Simulation summary

Crystal & Space group & Method & Atomic volume [Å^3/atom] & experiment \\
\hline
Co-Au-In compound CoAu$_{5}$In$_{4}$ & Cm, no. 8 & DFT-r2SCAN & 20.1 & - \\
calcium aluminum germanide (Ca$_{3}$Al$_{2}$Ge$_{4}$) & C2/m, no. 12 & PET-OMAD-S (machine-learned potential) & 21.6 & - \\
IrPTe & Pca2$_{1}$, no. 29 & DFT-HSE06 & 18.3 & - \\
V5Pd & Cmmm & optPBE-vdW & 13.7 & - \\
barium magnesium indium germanide (Ba$_{3}$Mg$_{3}$In$_{2}$Ge) & P$\bar{6}$2m, no. 189 & DFT-PBEsol & 31.4 & - \\
Ba-Cu-Bi compound BaCuBi & I4$_{1}$md, no. 109 & MACE-MPA-0 (machine-learned potential) & 31.5 & BaCuBi (P63/mmc): volume 30.43 Å³/atom (diffraction) \\
Nb-Co-Al compound NbCo$_{2}$Al$_{3}$ & P4/mmm, no. 123 & DFT-r2SCAN & 13.0 & - \\
Hf-Ti-Pt-In compound HfTiPt$_{9}$In & I4/mmm, no. 139 & PET-OMAD-S (machine-learned potential) & 15.5 & - \\